{"formula": "AlPd4Sc5", "case": "thin (101)-oriented layer, about 10 Å thick ({510} on the underlying cubic axes), with Ni for the outermost Pd", "xc": "r2SCAN meta-GGA", "density of states N(E) averaged over approximately E_F ± 0.2 eV [states/eV per atom]": 0.769}
{"formula": "wolframite-type MoNiO4", "case": "substitutional niobium impurity at the molybdenum site, 1 in 4", "xc": "r2SCAN meta-GGA", "net spin magnetization integrated over the cell [μB]": 7.003, "maximum spin magnetic moment on a single atom [μB]": 1.579}
{"formula": "Li4SSe", "sg": "#123", "case": "(101) face, 10.0 Å film", "xc": "vdW-DF2", "E_vac − E_CBM [eV]": 1.94}
{"formula": "spinel Mg2O4Si", "case": "substitutional antimony impurity at the magnesium site, 1 in 16", "xc": "r2SCAN meta-GGA", "substitution energy E_sub [eV]": 8.41}
{"formula": "Nb11W", "sg": "#71", "case": "(001) face, 14.7 Å film", "xc": "r2SCAN meta-GGA", "density of states N(E) averaged over approximately E_F ± 0.2 eV [states/eV per atom]": 1.044}
{"formula": "Ag3CoCu4", "sg": "#160", "case": "substitutional zinc impurity at the copper site (next to 6 Ag and 6 Cu), 25% Zn", "xc": "PBEsol+DMFT", "maximum long-time d-shell magnetic moment in the paramagnetic phase [μB]": 1.405, "maximum instantaneous local moment of a d shell [μB]": 1.801}
{"formula": "Ba2Pt2In", "sg": "C2/c", "case": "(010) surface, 9.3 Å film", "xc": "r2SCAN meta-GGA", "vacuum work function [eV]": 2.64}
{"formula": "K2NaIrCl6", "sg": "I4/m", "case": "I substituting for Cl (2-fold site), 1 in 18", "xc": "r2SCAN meta-GGA", "theoretical largest E_g near the Fermi energy [eV]": 1.975, "theoretical E_gap (HOMO-LUMO) [eV]": 1.975}
{"formula": "Co8GaIn5Ru2", "sg": "#139", "xc": "DFT (PBEsol)", "density ρ [g/cc]": 10.04, "mean NN distance [Å]": 2.571, "lattice constant a [Å]": 4.204, "lattice parameter c [Å]": 24.66, "average distance from Ga to its 12 nearest neighbors [Å]": 2.695, "average distance from In to its 12 nearest neighbors [Å]": 2.761}
{"formula": "CoGa4Ru2Sc", "sg": "#166", "xc": "DFT (PBEsol)", "density of states N(E) averaged over approximately E_F ± 0.4 eV [states/eV per atom]": 0.423}
{"formula": "Au5Cu", "sg": "#189", "case": "(10-10) face, 4.2 Å film", "xc": "HSEsol", "density of states N(E) averaged over approximately E_F ± 0.2 eV [states/eV per atom]": 0.195}
{"formula": "CaSr2", "sg": "#139", "case": "(110) face, 5.8 Å film", "xc": "DFT (PBEsol)", "vacuum work function [eV]": 2.47}
{"formula": "Ni3Ru5", "sg": "#156", "case": "(11-20) face, 6.6 Å film", "xc": "DFT (PBEsol)", "density of states N(E) averaged over approximately E_F ± 0.2 eV [states/eV per atom]": 1.578}
{"formula": "PRhSe", "sg": "#198", "case": "(110) face, 8.2 Å film", "xc": "LAK", "remark": "doubtful: it includes the strain energy of another functional's geometry", "surface energy σ [J/m²]": 1.59}
{"formula": "BeTe5Zn4", "sg": "#82", "xc": "HSE06 hybrid DFT", "E_form [eV atom⁻¹]": -0.58}
{"formula": "TaCo2Al", "sg": "Fm-3m", "xc": "optPBE-vdW", "density of states N(E) averaged over approximately E_F ± 0.4 eV [states/eV per atom]": 0.520, "spin polarization near the Fermi level [%]": 2.70, "maximum spin magnetic moment on a single atom [μB]": 0.984, "observed": "ordered moment = 0.75 μB (for Co)"}
{"formula": "Al3As3Ga4P4", "sg": "#160", "case": "substitutional lead impurity at the aluminum site (site 3 of 3), 1 in 9", "xc": "DFT (PBEsol)", "theoretical largest E_g near the Fermi energy [eV]": 0.621, "theoretical E_gap (HOMO-LUMO) [eV]": 0.000}
{"formula": "Nb2Si2W", "sg": "#127", "xc": "rev-vdW-DF2", "remark": "doubtful: it includes the strain energy of another functional's geometry", "E_form [eV atom⁻¹]": -0.43}
{"formula": "V3As2", "sg": "P4/m", "case": "Ga substituting for As (8-fold site), 1 in 16", "xc": "r2SCAN+rVV10", "remark": "doubtful: it includes the strain energy of another functional's geometry", "substitution energy E_sub [eV]": 1.22}
{"formula": "BS5Y6", "sg": "#12", "case": "(100) face, 9.4 Å film", "xc": "r2SCAN+SOC", "remark": "doubtful: it includes the strain energy of another functional's geometry", "surface energy σ [J/m²]": 1.34}
{"formula": "BaGaHSn", "sg": "#156", "case": "(11-20) face, 6.8 Å film", "xc": "HSE06 hybrid DFT", "E_vac − E_VBM [eV]": 3.91}
{"formula": "Ca3Mg7Zn2", "sg": "#166", "case": "substitutional silver impurity at the zinc site, 1 in 8", "xc": "DFT-LDA", "density of states N(E) averaged over approximately E_F ± 0.4 eV [states/eV per atom]": 0.604}
{"formula": "MgPdY", "sg": "#189", "case": "substitutional cadmium impurity at the magnesium site, 1 in 9", "xc": "r2SCAN meta-GGA", "lattice constant a [Å]": 7.471, "lattice parameter c [Å]": 4.031, "average distance from the dopant site to its 12 nearest neighbors [Å]": 3.124, "per-atom volume change ΔV/V_0 [%]": -0.093}
{"formula": "Cd8SSeTe6", "sg": "#160", "case": "neutral sulfur-on-tellurium antisite defect (site 3 of 6), 48-atom cell", "xc": "HSE06 hybrid DFT", "theoretical largest E_g near the Fermi energy [eV]": 1.065, "theoretical E_gap (HOMO-LUMO) [eV]": 1.065}